First-principles data

| Crystal | Space group | Case | experiment | Theory | Remark | Result |
|---|---|---|---|---|---|---|
| orthorhombic Bi2Se3 | Pnma | (100) surface plane, 11.7 Å film | - | optB86b-vdW | - | conduction band minimum below the vacuum level 4.55 eV |
| C | - | B_C in a sheet, under +2% of biaxial strain in its plane, 5.56% B | - | PBEsol | - | workfunction 5.42 eV |
| orthorhombic Co3NiSi8 | Cmmm | neutral V_Co (site 2 of 2), 24-atom cell | - | PBEsol | - | electronic DOS in a window of about ±0.4 eV centered on the Fermi energy 0.264 states/eV per atom |
| tetragonal TaMoN | P4/nmm | (100) surface plane, 7.7 Å film | - | PBE | - | specific surface energy 3.12 J/m2 |
| orthorhombic TiNbSi4 | Amm2 | neutral V_Ti, 30-atom cell, from the pure elements | - | PW91 | doubtful: it includes the strain energy of another functional's geometry | E_f 1.95 eV |
| zinc-blende GaP | F-43m | (110) surface, 5.8 Å film | ionisation energy = 6.01 eV ((110) face) | PBEsol+D3(BJ) | - | valence band maximum below the vacuum level 5.36 eV |
| zinc-blende AlP | F-43m | neutral P vacancy, 54-atom cell | - | vdW-DF-C09 | doubtful: the moment doesn't fit the electron count, so bands are partly filled on this k-mesh | total spin magnetic moment of the cell 0.750 μB; largest local spin magnetic moment μ_spin 0.107 μB |
| monoclinic Hf2Zr2TiN5 | C2/m | - | - | r²SCAN | - | length of lattice vector a 10.56 angstrom; cell length b 3.186 angstrom; lattice constant c 7.800 angstrom |
| hexagonal TiGeO4 | P6_3mc | - | - | PBEsol | - | mean high-frequency relative permittivity 2.642; polarization-averaged long-wavelength refractive index 1.625; n_e − n_o 0.003 |
| orthorhombic ZrTiSi4 | Amm2 | - | - | r²SCAN | - | length of lattice vector a 3.610 angstrom; cell length b 3.606 angstrom; lattice constant c 14.27 angstrom |
| orthorhombic TiSnS4 | Imma | (110) surface plane, 7.5 Å film | - | PBEsol | - | average nearest-neighbor distance 2.382 angstrom; film thickness (nucleus to nucleus) 5.690 angstrom; smallest interatomic separation 2.313 angstrom |
| LiInAsCl | R3m | (11-20) surface, 4.2 Å film | - | SCAN | doubtful: it includes the strain energy of another functional's geometry | specific surface energy 0.39 J/m2 |